Calculated properties

NiAuSn3 (space group P21/c) by SevenNet-0 (machine-learned potential) => average volume per atom 21 Å^3/atom
SnSb3Te6 (space group Cm), sheet, 1 layer by HSE06+D3(BJ) => density of states N(E) averaged over approximately EF ± 0.2 eV 0.304 states/eV per atom
CuCo2Zr3 (space group P4/mmm) by MACE-MPA-0 (machine-learned potential) (remark: without LO-TO splitting) => maximum zone-center phonon frequency (no LO-TO splitting) 172 cm⁻¹
Ru4AuAl5 (space group P4/mmm), (110) surface, 6.4 Å film by r²SCAN => E_surf 2.1 J/m²
SnMoTe4 (space group P-6m2), neutral H interstitial, 24-atom cell by r2SCAN+rVV10 => density of states N(E) averaged over approximately EF ± 0.4 eV 0.343 states/eV per atom
PdAl (space group P213), Cu substituting for Al, 1 in 16 by r²SCAN => density of states N(E) averaged over approximately EF ± 0.4 eV 0.322 states/eV per atom
In2AgSr (space group R-3m), (11-20) facet, film 4.7 angstroms in thickness by r²SCAN => density of states N(E) averaged over approximately EF ± 0.2 eV 0.840 states/eV per atom
GaTi2Si3 (space group Amm2), (010) facet, film 5.3 angstroms in thickness by rMS-RPBEl => electron work function 4.2 eV
Nb5Si3 (space group Fmmm) by r²SCAN => a 9.310 Å, cell parameter along the b axis 9.312 Å, lattice constant c 11.89 Å
WSi2C3 (space group I-4m2), (100) facet, film 4.7 angstroms in thickness by r²SCAN => ⟨dNN⟩ 1.851 Å, slab thickness between the outermost nuclei 3.302 Å, shortest interatomic distance d_min 1.775 Å
Ag2Au4Pd5 (space group P-1), (010) facet, film 14.5 angstroms in thickness by r²SCAN => E_surf 1.4 J/m²
tetragonal GaAgS2, Sb-on-Ga substitution, on 1 of 8 sublattice sites by DD-r2SCANH => calculated widest band gap in the vicinity of the Fermi level 1.913 eV, calculated HOMO-LUMO gap 1.913 eV; vs experiment: undoped GaAgS2 (I-42d): band gap 2.67 eV (powder, UV-visible diffuse reflectance)